Within r2SCAN, Cd3BeSe4 (P-43m) is found to have an average volume per atom of 25 Å³ per atom.
Within r2SCAN+rVV10, marcasite-type RuAs2 (Pnnm) is found to have an average volume per atom of 17 Å³ per atom. Experimentally, it has a volume of 16.61 Å³/atom (diffraction).
Within rev-vdW-DF2, Ga2As2Te5 (P-3m1) is found to have an average volume per atom of 27 Å³ per atom.
Within r2SCAN+rVV10, BaSrYWO6 (P-1) is found to have an average volume per atom of 14 Å³ per atom.
Hg7Cd16RhSe16S8 (P1) was studied in r2SCAN+rVV10, where its average volume per atom equals 27 Å³ per atom.
Within r2SCAN, TiTa2Nb2 (I4/mmm) is found to have an average volume per atom of 18 Å³ per atom.
CaGeO3 (calcium metagermanate) (P2_1/c) was studied in r2SCAN, where its average volume per atom equals 13 Å³ per atom. Experimentally, CaGeO3 (Pnma) has a volume of 10.32 Å³/atom (diffraction).
Within r2SCAN+rVV10, PdZnIn (Cmcm) is found to have an average volume per atom of 17 Å³ per atom.
Within B3LYP, TlBa7W8O32 (I-4) is found to have an average volume per atom of 17 Å³ per atom.
Ag2MgSiSe4 (I-42m) was studied in r2SCAN+rVV10, where its average volume per atom equals 25 Å³ per atom.
La4N3 (R-3m) was studied in r2SCAN+rVV10, where its average volume per atom equals 22 Å³ per atom.
ScIn3S6 (R3) was studied in r2SCAN+rVV10, where its average volume per atom equals 22 Å³ per atom.
Within r2SCANh, AsTe (Fm-3m) is found to have an average volume per atom of 25 Å³ per atom.
Ti3N (R-3c) was studied in r2SCAN+rVV10, where its average volume per atom equals 14 Å³ per atom.
Zr3WN6 (Iba2) was studied in r2SCAN, where its average volume per atom equals 13 Å³ per atom.
Within r2SCAN, Ni7Si3 (C2/m) is found to have an average volume per atom of 11 Å³ per atom.
Within r2SCAN, Nb3Cu2 (I4/mmm) is found to have an average volume per atom of 16 Å³ per atom.
Zn15Ge17As8P24 (P1) (no spin) was studied in r2SCANh, where its average volume per atom equals 21 Å³ per atom.
Within r2SCAN, TaMo5 (C2/m) is found to have an average volume per atom of 16 Å³ per atom.
Within r2SCAN, Ag6ZnSn (Amm2) is found to have an average volume per atom of 18 Å³ per atom.
Within r2SCAN, Na2AsS3 (C2/m) is found to have an average volume per atom of 24 Å³ per atom.
Within r2SCAN+rVV10, Ca2YSe3 (P-3m1) is found to have an average volume per atom of 25 Å³ per atom.
Pd2Au5Zn (Pbam) was studied in r2SCAN, where its average volume per atom equals 16 Å³ per atom.
CuHg2AlSe4 (I-4) was studied in r2SCAN, where its average volume per atom equals 25 Å³ per atom.
Within r2SCAN+rVV10, Rb2AgErCl6 (Fm-3m) is found to have an average volume per atom of 29 Å³ per atom.
Within r2SCAN, CaPd2Si (Pnma) is found to have an average volume per atom of 18 Å³ per atom.
Zr3Ga2 (P4/mbm) was studied in r2SCAN, where its average volume per atom equals 20 Å³ per atom. Experiment gives Zr3Ga2 (P4/mbm) a volume of 19.94 Å³/atom (diffraction).
Hg8Zn3RhSe12 (P1) was studied in r2SCAN+rVV10, where its average volume per atom equals 27 Å³ per atom.
Within r2SCAN+rVV10, Zn8Se7S (F-43m) is found to have an average volume per atom of 22 Å³ per atom.
Within r2SCAN, Fe2Rh2Al (R-3m) is found to have an average volume per atom of 13 Å³ per atom.
Within HSE06+D3, Hg2CdSeS2 (Cmc2_1) is found to have an average volume per atom of 26 Å³ per atom.
Within r2SCAN+rVV10, Ba3In2Sn3 (Cmcm) is found to have an average volume per atom of 35 Å³ per atom.